First-principles data

Experiment gives unstrained Sc2O3 (Ia-3) a highest zone-centre phonon of 669 cm⁻¹ (powder, Raman). Sc2O3 in P63/mmc (on the lattice of In2O3) was studied in BLYP (remark: without LO-TO splitting), where its maximum zone-center phonon frequency (no LO-TO splitting) equals 531 cm⁻¹.
Within hybrid DFT (HSE06), Ta₂Al in I4/mmm, no. 139 is found to have a volume of 17.3 Å3/atom.
Within DFT-PBEsol, Ti₄RhPd in P4/mmm, no. 123 ((001) in-plane biaxial strain of -2%) is found to have a N(E) within ~0.2 eV of E_F of 0.660 states/eV per atom, a ΔE vs. the undeformed cell of 6.801 meV atom⁻¹ and an avg. in-plane stress (+ = tension) of -3.334 GPa.
Measurements on NaLiTe (Pnma) find a volume of 25.07 Å³/atom (diffraction). Within DFT-PBEsol, NaLiTe in P-62m is found to have a volume of 24.0 Å3/atom.
Mo₄Pt₃Ir in Cmm2, no. 35 was studied in sX-LDA, where its computed E_g equals 0.00 eV.
Within hybrid DFT (HSE06), PtMgIn in F-43m is found to have a computed E_g of 0.00 eV.
silver aluminum oxide in P6₃/mmc, no. 194 was studied in DFT-PBEsol, where its frequency of the lowest Γ-point optical mode (negative values denote imaginary frequencies) equals 51.77 cm⁻¹, its orientationally averaged electronic relative permittivity ε_r,∞ equals 6.026, its n_∞ (orientational average) equals 2.455 and its optical birefringence (extraordinary minus ordinary) equals -0.171.
Within DFT (r2SCAN), HfTi₂GeO₈ in Cmm2, no. 35 is found to have a volume of 10.7 Å3/atom.
Na₂NiZnO₄ in P2/m, no. 10 (under uniaxial strain of -2.4% in the [100] direction) was studied in DFT-PBEsol, where its N(E) within ~0.2 eV of E_F equals 0.402 states/eV per atom, its ΔE vs. the undeformed cell equals 3.565 meV atom⁻¹ and its uniaxial stress σ (positive in tension) equals -4.638 GPa.
Within DFT-PBEsol, Ta₂Ni₄Al₅Ge in I4/mmm, no. 139 is found to have a bulk modulus K of 172 GPa.
In experiments on WSi2 (hexagonal, P6222), the band gap is 0.4 eV (film, resistivity vs temperature). hexagonal tungsten disilicide (under uniaxial strain of -0.8% in the [112̄0] direction) was studied in SCAN, where its computed E_g equals 0.25 eV.
ZrSn₂S₂Se₄ in C2/m, no. 12 was studied in PET-OMAD-S+D3(BJ) (machine-learned potential), where its formation energy per atom equals -0.71 eV/atom.